First-principles data

compound	symmetry	system	lab value	functional	remark	result
Ti2NbS6	P-3m1	-	-	DFT (r2SCAN)	-	density ρ 3.48 g cm⁻³; E_compound − E_competing phases 14 meV/atom; cohesive energy 5.11 eV/atom; electronic density of states at the Fermi level N(EF) 0.28 per eV per atom
CaLaIn2	I4/mmm	-	-	linear response in PBEsol	-	electron-phonon coupling strength 0.34
Cs2Rb2PtH4	I4/mmm	-	-	r²SCAN+rVV10	-	magnetic moment per atom 0.00 μB per atom
KNd2CuS4	Cmcm	-	-	hybrid DFT (HSE06)	4f levels left out	computed Eg^dir 1.86 eV
RhH	P42/mmc	-	-	DFT-PBEsol	-	density ρ 10.03 g cm⁻³; electronic density of states at the Fermi level N(EF) 1.05 per eV per atom
WO3	P4/nmm	-	WO3 (P21/c): electronic permittivity 5 (300 K), size of the birefringence 0.42 (single crystal, 298 K, maximum birefringence, modified Chaulnes method), refractive index 2.5 (single crystal, 298 K, mean of principal indices, modified Chaulnes method)	an independent-particle absorption spectrum (r²SCAN+D4, shifted to HSE06's gap)	-	optical absorption edge taken at α = 1 μm⁻¹ 2.86 eV; IPA optical dielectric constant 5.47; IPA birefringence Δn(0) in the static limit 0.219; long-wavelength refractive index (IPA) 2.34; computed optical absorption edge minus bandgap 1.12 eV
Hg2GeSe	P-3m1	-	-	DFT-PBEsol	-	cell volume per atom 23.8 Å³ per atom
Mg2TaN3	C2/m	-	-	DD-RSH-CAM with spin-orbit coupling	-	computed band gap Eg 2.35 eV
WSe4	Cm	-	-	r²SCAN+D4	-	average electron effective mass 0.60 m0
Li2CuTaO4	C2/m	element: O	-	r²SCAN, with a core hole	-	average O 1s binding energy (core-hole method) 529.94 eV; site-to-site spread in O 1s binding energy (max − min) 0.18 eV
NaAuSe	Pnma	-	-	hybrid DFT (HSE06)	-	computed Eg^dir 2.09 eV
Sr4IrPt3P4	R3	-	-	DFT (r2SCAN)	-	room-temperature resistivity 259.4 μΩ cm
ErPO4	I41/amd	-	bulk modulus 168 GPa	PBEsol, Reuss's bound at 300 K	-	Reuss-averaged bulk modulus at 300 K (PBEsol) 147 GPa
SrH2	I4/mmm	temperature: 300, doping: 20	-	a constant relaxation time in r²SCAN with spin-orbit coupling	-	constant-relaxation-time thermoelectric power for 10²⁰ electrons/cm³ at 300 K -174 uV/K; Seebeck coefficient at 300 K and a hole concentration of 10²⁰ cm⁻³ in the constant relaxation time approximation 52 uV/K
Pd4InPbBi2	Cm	-	-	r²SCAN, from the optical spectrum	-	intraband plasma frequency 4.28 eV
Na3MgP	P4/nmm	-	-	r²SCAN+rVV10	-	lowest of the three principal plasma energies 1.09 eV; solar absorptivity of a planar surface 50 %; −Re(ε)/Im(ε) at a wavelength of 633 nm 1.35; reflectance at 633 nm 39 %
Sr2MnZnSb2F2	P-4m2	-	-	DFT (r2SCAN)	-	formation energy -2.02 eV/atom
MgHgPO4	P1	-	-	r²SCAN+rVV10	-	magnetic moment per atom 0.00 μB per atom
NaMgSbO4	Imma	-	-	DFT (r2SCAN)	-	computed band gap Eg 2.90 eV
CaMg5Pd2	Amm2	wavelength: 532, thickness: 10	-	DFT-PBEsol	-	lowest of the three principal plasma energies 4.62 eV; ωp,mid/ωp,max (principal values) 0.84; reflectance at 532 nm 77 %; −Re(ε)/Im(ε) at a wavelength of 532 nm 1.94; L* value 91; colour coordinate a* -1
Nb2Te	P4/nmm	-	-	r²SCAN, for the best-conducting or the mean polarisation	above a zero of ε1 at 0.55 eV that is too damped to count	ħω_p of the lowest plasmon (most conductive polarisation or polarisation average) 20.08 eV
GaAl2AsS3	Cm	-	-	r²SCAN+rVV10 with independent particles and HSE06's gap	-	IPA optical dielectric constant 5.78; variation of the optical absorption onset with polarisation 1.07 eV; theoretical maximum solar cell efficiency for a film 500 nm thick 6.7 %; absorption coefficient at 589 nm 0.00 per μm
RbLi6Te	P4/mmm	-	-	DFT-PBEsol	-	min ω_opt(Γ) 41 cm-1; ω_max(Γ) without LO-TO splitting 306 cm-1; Rb vibrational wavenumber (in phase with its own images) 55 cm-1
LuNbO4	I41/amd	-	-	hybrid DFT (HSE06)	-	computed Eg^dir 5.64 eV
Sc2IrH2	I4/mmm	-	-	DFT (r2SCAN)	-	r2SCAN electron-phonon resistivity at 300 K in the lowest-resistivity direction 9.88 μΩ cm
NaSbF6	R-3	-	NaSbF6 (Fm-3m): formation enthalpy -2060 kJ/mol (298 K)	DFT (r2SCAN)	-	formation energy -2.73 eV/atom
YSeF	Cmcm	-	-	r²SCAN+D4	-	min ω_opt(Γ) 66 cm-1; maximum zone-center phonon frequency with LO-TO splitting 521 cm-1
GaAl4Sb5O20	Cmmm	-	-	DD-r²SCANH with spin-orbit coupling	-	computed band gap Eg 5.00 eV
L10 MgIn	-	-	-	isotropic Eliashberg theory in r²SCAN	-	superconducting transition temperature from isotropic Eliashberg theory 0.7 K
Cd2SiS4	I-42m	-	-	r²SCAN, static, by perturbation theory	-	maximum static SHG coefficient for parallel polarizations 13.25 pm/V; powder-averaged static SHG coefficient 9.70 pm/V
MgO	Pm-3m	-	-	a calculation of effective masses (r²SCAN on HSE06's structure, without spin-orbit coupling)	-	average effective mass of holes 1.12 m0; electron DOS mass 0.31 m0; m*e along the lightest axis 0.32 m0; m*e along the heaviest axis 0.32 m0; CB to CB+1 separation ΔE at the CBM k-point 5.00 eV; hole density-of-states effective mass 3.79 m0
Ti3Ni4Sb4	I-42m	-	-	DFT (r2SCAN)	-	cell volume per atom 18.2 Å³ per atom